* Co3Ir2Si10 [R-3m], -0.8% biaxial strain in the (010) plane: PET-OMat-S (machine-learned potential) average volume per atom 13.9 Å^3/atom
* NaCdNi2F7 [Imma]: PBE+U average volume per atom 12.7 Å^3/atom
* CuCo2AlO4 [C2/m], at 12 GPa: GGA-PBE average volume per atom 9.7 Å^3/atom
* Ba2NbSnO6 [P4/mmm], at 5 GPa: SevenNet-l3i5 (machine-learned potential) average volume per atom 14.2 Å^3/atom
* SnSiO4 [C2221]: MACE-MPA-0 (machine-learned potential) average volume per atom 17.9 Å^3/atom
* L10 NiFe [P4/mmm], -0.5% biaxial strain in the (001) plane: CHGNet 0.3.0 (machine-learned potential) average volume per atom 11.2 Å^3/atom; vs experiment: unstrained NiFe (P4/mmm): volume = 11.49 Å³/atom (diffraction)
* ordered Mg0.75Zn0.25O [P4/mmm]: optB88-vdW average volume per atom 9.7 Å^3/atom
* ordered InSe0.125S0.125Te0.75 [Cmm2], at 1 GPa: r²SCAN average volume per atom 30.8 Å^3/atom
* NaLi5P2 [P3m1]: GGA-PBEsol average volume per atom 15.9 Å^3/atom
* Na2Cd3Te4 [P-43m], at 1 GPa: PET-OMat-S (machine-learned potential) average volume per atom 34.3 Å^3/atom
* CoAu3AgCd3 [P4mm], -2.4% uniaxial strain along [001]: GGA-PBE average volume per atom 18.1 Å^3/atom
* BaPbNb2O6 [P4/mmm]: SevenNet-l3i5 (machine-learned potential) average volume per atom 14.1 Å^3/atom